Simulation summary

Q: What does PBEsol+SOC give for Li2Ni2O6Te (C2/m) (remark: not the ground state)?
A: The largest spin moment on one atom is 1.510 μB and the largest orbital moment on one atom, in size is 0.126 μB.

Task: estimate the DFT-LDA result for CrB2 (Cmmm) (spins parallel).
Answer: largest spin moment on one atom 0.583 μB
When CrB2 (P6/mmm) is measured, the ordered moment is 0.5 μB (for Cr, in a cycloidal order, by neutron scattering, on a very thin sample).

Task: estimate the r2SCAN meta-GGA result for CmO2 (Fm-3m) (ε_biax = -1.5% in the (111) plane, all other strains zero).
Answer: largest spin moment on one atom 5.924 μB, energy relative to the unstrained cell 8.015 meV/atom and mean in-plane stress, positive in tension -6.228 GPa

Task: estimate the mBEEF result for AsFeO4 (C2) (same cell size and shape as FePO4).
Answer: largest spin moment on one atom 4.071 μB
As measured, unstrained AsFeO4 (P21/c) has an ordered moment of 4.01 μB (for Fe, 4.2 K, time-of-flight neutron powder diffraction).